GeH3Cl (Cmc2_1) (under 4.5 GPa) was studied in r²SCAN+D3(BJ), where its volume equals 12.5 Å³ per atom.

Within TM, ScCoC2 (Amm2) is found to have a volume of 10.3 Å³ per atom.

Within PBEsol, Nb3CN2 (P-62m) is found to have a volume of 10.8 Å³ per atom.

Cu2CdGeS2Se2 (Fmm2) was studied in PET-MAD-S 1.6 (machine-learned potential), where its volume equals 21.4 Å³ per atom.

HfPt2Ni (I4/mmm) was studied in TPSS, where its volume equals 15.1 Å³ per atom.

CaSnSb2O8 (Cmmm) was studied in PBEsol (remark: doubtful: it relaxed to a cell whose proportions differ from the given one's by over 8%), where its volume equals 12.5 Å³ per atom.

CdPbSeTe (P3m1) (under 3 GPa) was studied in r²SCAN+rVV10, where its volume equals 30.7 Å³ per atom.

Within r2SCAN, BeCdO2 (I-42d) (under 12 GPa) is found to have a volume of 9.6 Å³ per atom.

Cs2Rb2BeAsP (R3m) was studied in PBEsol, where its volume equals 38.2 Å³ per atom.

Within PBEsol, delafossite CuAlO2 (R-3m) (-1% (11-20) biaxial strain) is found to have a volume of 9.8 Å³ per atom. As measured, unstrained CuAlO2 (R-3m) has a volume of 10.04 Å³/atom (diffraction).

Within r2SCAN, HfTaPdSi2 (Cm) is found to have a volume of 15.7 Å³ per atom.

Within MACE-MPA-0 (machine-learned potential), Cs2AgI (R3m) is found to have a volume of 59.1 Å³ per atom.